When unstrained Si2O3H2 (R-3) is measured, the volume is 12.79 Å³/atom (100 K, diffraction). According to rev-vdW-DF2, Si2O3H2 (R-3) (ε_[0001] = -1.2%, uniaxial) has a volume of 12.4 Å³/atom. According to PBE0, SnHfS4 (P3m1) (+2% biaxial strain parallel to (0001), zero out-of-plane strain) has a calculated band gap of 2.56 eV.